DFT results

With PBEsol, we obtain for fluorite cadmium fluoride in Fm-3m (at 9 GPa) a frequency of the lowest Γ-point optical mode (negative values denote imaginary frequencies) of 270.0 1/cm, a mean κ_lat (T = 300 K) of 9.340 W/(m K) and a mean κ_lat of the monoisotopic crystal at room temperature of 9.409 W/(m K). Experimentally, CdF2 (Fm-3m) at ambient pressure has a thermal conductivity of 4.3 W/(m K) (300 K).

With PET-OMAD-S (machine-learned potential), we obtain for PtAl4 in I4/mmm a C44 of 40.26 GPa, a Poisson's ratio (Hill) of 0.320, a polycrystalline longitudinal sound velocity of 4.884 km s⁻¹, a polycrystalline shear wave velocity of 2.514 km s⁻¹ and a ΘD (elastic) of 336.8 K.

With rev-vdW-DF2, we obtain for LiZnP in F-43m (-1.5% uniaxial strain along [001]) a calculated smallest direct gap of 1.384 eV.

With SevenNet-0 (machine-learned potential), we obtain for palladium monotelluride in P6_3/mmc (on the lattice of ScTe) a C11 of -10.36 GPa, a C12 of 103.8 GPa, a C13 of 45.49 GPa, a C33 of 68.93 GPa and a C44 of -2.80 GPa.

With PBEsol, we obtain for La3YN in Pm-3m (remark: without LO-TO splitting) a highest Γ-point phonon frequency of 232 1/cm.

With PBEsol, we obtain for Ti2AlN in P6_3/mmc a mass density of 4.411 g/cm^3, an average nearest-neighbor distance of 2.250 Å, a lattice constant a of 2.965 Å, a c lattice constant of 13.53 Å and an average nearest-neighbor distance at the 12-coordinate Al site of 2.888 Å. Experimentally, it has a density of 4.25 g/cm³ (211 MAX phase) and a = 2.999, c = 13.65 Å.

Calculations on AuCu3-type YIn3 in Pm-3m (+1.5% biaxial strain in the (001) plane) with r²SCAN yield a V/N of 25.1 A^3/atom. As measured, unstrained YIn3 (Pm-3m) has a volume of 24.33 Å³/atom (diffraction).

With PBEsol, we obtain for rock-salt lanthanum phosphide in Fm-3m (at 4 GPa) (remark: without LO-TO splitting) a highest Γ-point phonon frequency of 186 1/cm.

With PBEsol, we obtain for AlNbC2 in P3m1 an enthalpy of formation of 0.04 eV/atom.

Calculations on rock-salt barium selenide in Fm-3m (-1.5% uniaxial strain along [110]) with vdW-DF-C09 yield a V/N of 35.2 A^3/atom. Experimentally, unstrained BaSe (Fm-3m) has a volume of 35.94 Å³/atom (diffraction).

With EAM (force field), we obtain for TiMo in Pm-3m a polycrystalline longitudinal sound velocity of 6.327 km s⁻¹, a polycrystalline shear wave velocity of 3.425 km s⁻¹ and a ΘD (elastic) of 448.2 K.

Calculations on cubic boron arsenide in F-43m (+2.4% biaxial strain in the (001) plane) with PBEsol on HSE06 bands + SOC yield an electron mobility (directional average, 300 K) of 1925 cm2/V·s, an average electron mobility in the strained plane at room temperature of 2675 cm2/V·s, a μe at room temperature (⊥ strained plane) of 426.0 cm2/V·s, an orientation-averaged mobility of holes at room temperature of 9031 cm2/V·s, an average hole mobility in the strained plane at room temperature of 9346 cm2/V·s and a μp normal to the strained plane at room temperature of 8401 cm2/V·s.

Calculations on β-tellurium trioxide with HSE06 yield a calculated VBM–CBM gap of 2.82 eV. Experiment gives it a band gap of 3.25 eV (VF3-type rhombohedral (phase I, beta-TeO3), powder).

Calculations on cubic perovskite potassium vanadium trifluoride with r²SCAN (remark: not the ground state) yield a maximum local spin moment of 2.695 Bohr magnetons.

With HSEsol, we obtain for K2Li2TeS in Imma (remark: doubtful: it includes the strain energy of another functional's geometry) a ΔH_mix relative to KLiTe (P4/nmm) and KLiS (P4/nmm) of 30.02 meV per atom.

Calculations on NbMoN2 in P6_3/mmc with PET-OMat-S (machine-learned potential) yield a VRH shear modulus G of 224.5 GPa, an E_VRH of 549.7 GPa, a C11 of 572.4 GPa, a C12 of 197.2 GPa, a C13 of 175.4 GPa and a C33 of 767.7 GPa.

With r²SCAN, we obtain for WTiC2 in Pmm2 a frequency of the lowest Γ-point optical mode (negative values denote imaginary frequencies) of 133.4 1/cm.

Calculations on GeSiC2 in R3m (-1.2% biaxial strain in the (11-20) plane) with SevenNet-l3i5 (machine-learned potential) yield an E_strain of 3.633 meV per atom and an average of the two in-plane principal stresses (tension taken as positive) of -4.105 GPa.

Calculations on w-boron nitride (at 7.5 GPa) with PBEsol yield an electron effective mass of 0.40 m0.

With GFN1-xTB (tight binding), we obtain for GaAl2P3 in P3m1 a V/N of 21.8 A^3/atom.

With r²SCAN, we obtain for RuCuAl2 in P4/mmm a C13 of 121.5 GPa, a C33 of 263.8 GPa, a C44 of 113.5 GPa, a Poisson's ratio (Hill) of 0.263, a polycrystalline longitudinal sound velocity of 6.623 km s⁻¹ and a polycrystalline shear wave velocity of 3.754 km s⁻¹.

With PBEsol, we obtain for PbAs2O6 in P-31m a C44 of 46.01 GPa, a Poisson's ratio (Hill) of 0.296, a polycrystalline longitudinal sound velocity of 5.567 km s⁻¹, a polycrystalline shear wave velocity of 2.994 km s⁻¹ and a ΘD (elastic) of 425.7 K.

Calculations on O3-NaCoO2 in R-3m with r²SCAN yield a calculated VBM–CBM gap of 1.71 eV.

Calculations on germanium carbide in R-3m (-1.2% uniaxial strain along [0001]) with PET-OMAD-S (machine-learned potential) yield an E_strain of 2.821 meV per atom and a uniaxial stress σ (positive in tension) of -5.771 GPa.

Calculations on AuNi2Si in Fm-3m with r2SCAN+rVV10 yield a near-Fermi-level density of states (DOS, window half-width ≈ 0.2 eV) of 0.482 states/eV per atom and an average vF of 6.975 10⁵ m/s.

Calculations on GaBAs2 in P-4m2 (-1.2% uniaxial strain along [110]) with PBEsol yield a mean strain normal to the load axis of 0.415 %.

Calculations on cesium hexafluoroantimonate in R-3 with PBEsol yield a frequency of the lowest Γ-point optical mode (negative values denote imaginary frequencies) of 52.93 1/cm.

Calculations on sphalerite-type cadmium selenide (-1.6% biaxial strain in the (001) plane) with PBEsol on HSE06 bands + SOC yield an electron mobility (directional average, 300 K) of 763.7 cm2/V·s, an average electron mobility in the strained plane at room temperature of 765.6 cm2/V·s, a μe at room temperature (⊥ strained plane) of 759.9 cm2/V·s, an orientation-averaged mobility of holes at room temperature of 61.97 cm2/V·s, an average hole mobility in the strained plane at room temperature of 68.73 cm2/V·s and a μp normal to the strained plane at room temperature of 48.46 cm2/V·s. When unstrained CdSe (zincblende, F-43m) is measured, the hole mobility is 10 cm²/(V s) (intrinsic). When unstrained CdSe (β, F-43m) is measured, the electron mobility is 500 cm²/(V s) (single crystal, 300 K, largest measured, nearly pure).

With PBE0, we obtain for In3AlP4 in P-4m2 a calculated smallest direct gap of 2.623 eV. When In3AlP4 (alloy, P63mc) is measured, the band gap is 2.05 eV (nanostructure, 300 K, cathodoluminescence).

With PBE, we obtain for Sc2InYN4 in R-3m an electron effective mass of 0.39 m0.

Calculations on NaLi2Bi in Fm-3m with r²SCAN yield an enthalpy of formation of -0.60 eV/atom.

With PET-OMAD-S (machine-learned potential), we obtain for LaNi2P2 in I4/mmm a C44 of 83.52 GPa, a Poisson's ratio (Hill) of 0.263, a polycrystalline longitudinal sound velocity of 5.438 km s⁻¹, a polycrystalline shear wave velocity of 3.086 km s⁻¹ and a ΘD (elastic) of 414.9 K. As measured, it has a Debye temperature of 426 K (ThCr2Si2-type body-centred tetragonal, ceramic, calorimetric, low-temperature heat capacity).